Simulation summary

DFT-r2SCAN run on K4Pt2Te3Se (Cm) finished: average volume per atom = 31.4 A^3/atom
BEEF-vdW run on Pd2Te3 (R-3m) finished: electronic DOS in a window of about ±0.2 eV centered on the Fermi energy = 0.439 states/eV per atom
DFT-PBEsol run on Sc3Zn2Ga (P4/mmm), neutral scandium antisite on the zinc site (ScZn), 24-atom cell, from the pure elements finished: formation enthalpy = 1.75 eV
SevenNet-0 (machine-learned potential) run on U4ReOsAl6 (P-3m1) finished: enthalpy of formation = -0.28 eV/atom
r2SCAN+rVV10 run on FePtCu2 (I-4m2), zinc at the platinum position (ZnPt), 1 in 8 (remark: doubtful: it includes the strain energy of another functional's geometry) finished: ΔE_sub = 1.03 eV
DFT-HSE06 run on Mn2Co3Al(010) (Cmmm), 5.9 Å film finished: total magnetic moment per atom = 2.07 Bohr magnetons per atom
DFT (LDA) run on PdIrTe3(010) (Cmc21), 10.4 Å film (remark: doubtful: it includes the strain energy of another functional's geometry) finished: surface formation energy = 0.90 J/m^2
DFT-PBEsol run on VNi2Ge, thin film exposing the (010) face, about 8 Å thick (on the ordered crystal's own axes), with Pd for the outermost Ni finished: nearest-neighbor distance averaged over all atoms = 2.393 angstrom, vertical distance between the top and bottom atoms = 6.195 angstrom, nearest-neighbour distance from a substitution site to the rest of the slab = 2.494 angstrom
PET-OMat-S+D3(BJ) (machine-learned potential) run on InSbS (C2/m), free-standing 2D crystal, 1 layer finished: enthalpy of formation = -0.22 eV/atom
HISS run on Sc3Rh2In3 (P-62m), (10-10) surface, 6.4 Å film (remark: doubtful: it includes the strain energy of another functional's geometry) finished: surface formation energy = 1.59 J/m^2
BEEF-vdW run on PbCuF4 (C2/m), (010) surface, 11.5 Å film finished: total magnetic moment per atom = 0.17 Bohr magnetons per atom
r2SCAN+SOC run on La4GeAs2 (I-42d), In substituting for Ge, 1 in 4 finished: electronic DOS in a window of about ±0.4 eV centered on the Fermi energy = 0.763 states/eV per atom
DFT-HSE06 run on Ge2Si(001) (C2), 12.1 Å film, hydrogen-capped finished: computed energy gap = 1.95 eV
DFT-r2SCAN run on CoTi2Se4, thin film exposing the (110) face, about 10 Å thick finished: total magnetic moment per atom = 0.21 Bohr magnetons per atom
DFT-PBEsol run on BaCuSe2(100) (P4/nmm), 9.1 Å film finished: computed energy gap = 0.00 eV
DFT-PBEsol run on VMoPt4 (Pmmm) finished: electronic DOS in a window of about ±0.4 eV centered on the Fermi energy = 0.655 states/eV per atom
DFT-r2SCAN run on AlB2-type MoB2 (remark: doubtful: the k-mesh, or the interpolation on it, may be too coarse) finished: lattice constant a = 3.014 angstrom, cell parameter along the c axis = 3.330 angstrom [experiment: a = 3.026, c = 3.12 Å (C32, 75 at% B)]
DFT-r2SCAN run on AgSnSb (F-43m) finished: average volume per atom = 26.3 A^3/atom
HISS run on Ba2In2O5 (C2/m) finished: computed E_g^dir = 4.205 eV, harmonic average of the effective mass of holes over crystal directions = 1.360 m_0 [experiment: Ba2In2O5 (Ima2): optical gap 2.94 eV (at an unstated temperature, by diffuse reflectance spectroscopy, on a polycrystal)]
DFT-HSE06 run on Nb5V (C2/m) (remark: doubtful: it includes the strain energy of another functional's geometry) finished: enthalpy of formation = 0.04 eV/atom
RS-DDH run on AsP3 (R3), neutral P vacancy, 36-atom cell finished: computed width of the largest electronic gap close to E_F = 0.611 eV, computed energy separation between the highest filled and lowest empty states = 0.611 eV, net spin magnetic moment per cell = 1 Bohr magnetons, maximum atom-resolved spin moment = 0.252 Bohr magnetons
DFT-PBEsol run on Sn3Sb2Se6(10-10) (P-31m), 12.1 Å film (remark: doubtful: the cell's symmetry or starting geometry may have kept it from a lower structure) finished: surface formation energy = 0.51 J/m^2
SG4 run on Cs2BeO2(010) (C2/m), 11.7 Å film finished: CBM depth below vacuum = 0.90 eV
MVS run on Ga5AlN2P4 (Cm) finished: computed width of the largest electronic gap close to E_F = 1.098 eV, computed energy separation between the highest filled and lowest empty states = 1.098 eV